DFT results

Crystal, Space group, experimental value, Functional, Result
AlMoO4, C2/m, -, r2SCAN+U, calculated E_g^dir 1.76 eV
ScIn2I7, P1, -, HSE06 hybrid DFT, calculated E_g^dir 2.90 eV
Cs5InS4, I-4, -, HSE06 hybrid DFT, calculated E_g^dir 2.74 eV
cubic perovskite RbMgF3, Pm-3m, -, r2SCAN0, calculated E_g^dir 11.26 eV; density 4.22 g/cm3; energy above the lowest-energy combination of other phases -16 meV per atom
Cu2SiTe3, Cc, -, HSE06 hybrid DFT, calculated E_g^dir 1.00 eV
Fr2CuTaS4, C2, -, r2SCAN+rVV10, calculated E_g^dir 2.66 eV
defect chalcopyrite CdAl2Se4, I-4, "band gap = 3.07 eV (single crystal, 85 K, transmittance and reflectance)", HSE06 hybrid DFT, calculated E_g^dir 3.13 eV
KCu2VSe4, Pma2, -, HSE06 hybrid DFT, calculated E_g^dir 1.77 eV